First-principles data

[DFT-PBE] m-ZrO2 (remark: without LO-TO splitting): maximum zone-center phonon frequency (no LO-TO splitting) = 722 cm-1; vs experiment: highest zone-centre phonon 753 cm⁻¹ (monoclinic, powder, Raman spectroscopy)
[PET-OMat-S (machine-learned potential)] trigonal YbMn2Sb2 (P-3m1): volume = 23.7 A^3/atom; vs experiment: volume 26.35 Å³/atom (diffraction)
[DFT-r2SCAN] monoclinic ZrSiO4 (P21/c): mean distance d_avg of the 6 nearest atoms from the Zr site = 2.090 Å
[DFT-r2SCAN] hexagonal ZnSe: volume = 22.8 A^3/atom; vs experiment: volume 22.39 Å³/atom (diffraction)
[PBEsol+D3] Zn2HgSeTe2 (I-4m2), on the lattice of Cd2HgSeTe2: K0 = 26 GPa
[DFT-r2SCAN] tetragonal Cu2Mn2AsPb (P4mm): net magnetic moment μ = 1.40 μB per atom
[DFT-r2SCAN] AuTe2I (Pmma), -2.4% uniaxial strain along [010]: maximum first-shell Au–neighbour separation r_max = 2.696 Å, average Poisson strain = 0.801 %
[DFT-PBE] Na2NbPO6 (R32): formation enthalpy = -1.93 eV/atom
[PBE+D3(BJ)] PdNiTe4 (P2/m), +3% biaxial strain in the (001) plane: lattice parameter along the a axis = 5.225 Å, lattice constant b = 4.048 Å, c = 6.708 Å, density ρ = 7.908 g/cm^3, nearest-neighbor distance averaged over all atoms = 2.616 Å, minimum first-shell coordination distance d_min of Pd = 2.697 Å
[PBE0] CdHgSTe (P3m1), -0.5% biaxial strain in the (0001) plane (remark: doubtful: the run may have ended in a false, metastable or unconverged electronic or spin state): theoretical minimum direct energy gap = 0.676 eV
[DFT (LDA)] monoclinic Al4O3 (P21/m): volume = 11.9 A^3/atom
[PBEsol0] rhombohedral GaInO3 (R-3): theoretical VBM–CBM gap = 4.03 eV; vs experiment: GaInO3 (β-Ga2O3 type, C2/m): band gap 3.3 eV (approximate)
[r2SCAN+SOC] monoclinic Ge5Si3C2 (Cm): density of electronic states g(E) within roughly 0.2 eV on either side of the Fermi level = 0.059 states/eV per atom
[GLLB-SC] 4H-SiC (P63mc), +1% (0001) biaxial strain: theoretical minimum direct energy gap = 4.739 eV; vs experiment: unstrained SiC (3C, F-43m): smallest direct gap 6.0 eV (298 K)
[DFT-PBEsol] monoclinic MoVW2Se8 (P2/m) (remark: doubtful: it includes the strain energy of another functional's geometry): formation enthalpy = -0.48 eV/atom
[rev-vdW-DF2] hexagonal BeAu2SiC2 (P-6m2): density of electronic states g(E) within roughly 0.2 eV on either side of the Fermi level = 0.368 states/eV per atom
[DFT-r2SCAN] Bi3SbS3Te3 (R3m), +2% uniaxial strain along [1-100]: average electron effective mass = 0.56 m_e
[DFT-PBEsol] β-Si3N4, +3% biaxial strain in (11-20), no Poisson relaxation (remark: doubtful): E(ε) − E(0) = 32.10 meV/atom
[DFT (LDA)] monoclinic HfPtS4 (P2/m), -3% axial strain in the [001] direction: volume = 18.7 A^3/atom
[DFT-PBE] monoclinic HfZrTi2Si8 (Cm), P = 2 GPa: maximum first-shell Zr–neighbour separation r_max = 2.998 Å, dilatation ΔV/V = -1.511 %
[AM05] WMoN2 (C2/c) (remark: doubtful: it includes the strain energy of another functional's geometry): total energy with respect to the Cm-ordered phase = 5.442 meV/atom
[rev-vdW-DF2] monoclinic P2SiWO8 (Pm): volume = 12.5 A^3/atom
[DFT (LDA)] orthorhombic Mg3HgF8 (Pmmm) (remark: doubtful): softest optical mode frequency at q = 0 (negative if unstable) = -77.89 cm-1
[DFT (LDA)] rhombohedral MgCdSn2O6 (R3) (remark: doubtful: it includes the strain energy of another functional's geometry): formation enthalpy = -2.08 eV/atom
[DFT (LDA)] rhombohedral LiZr4N4Cl4 (R-3m), -1.5% (0001) biaxial strain (remark: doubtful): density of electronic states g(E) within roughly 0.4 eV on either side of the Fermi level = 0.165 states/eV per atom
[r2SCAN0] rhombohedral ScAlO3 (R32), +2% axial strain in the [0001] direction: theoretical minimum direct energy gap = 7.721 eV
[DFT-PBE] trigonal Al2PAs (P3m1): theoretical VBM–CBM gap = 1.61 eV
[SevenNet-0 (machine-learned potential)] GeTe, sheet, +1% biaxial strain in its plane (remark: without LO-TO splitting): maximum zone-center phonon frequency (no LO-TO splitting) = 145 cm-1
[DFT-PBEsol] PbSi2CGe2 (P3m1), on the lattice of SnSi2CGe2: density of electronic states g(E) within roughly 0.2 eV on either side of the Fermi level = 0.276 states/eV per atom
[GLLB-SC] monoclinic CdHgZn3Te5 (Cm), +3% axial strain in the [001] direction: average electron effective mass = 0.07 m_e
[PET-MAD-S 1.6 (machine-learned potential)] rhombohedral In3ScO6 (R3), -1% (0001) biaxial strain: volume = 12.3 A^3/atom
[SevenNet-l3i5 (machine-learned potential)] monoclinic Rb6InAlO6 (Cm): volume = 21.9 A^3/atom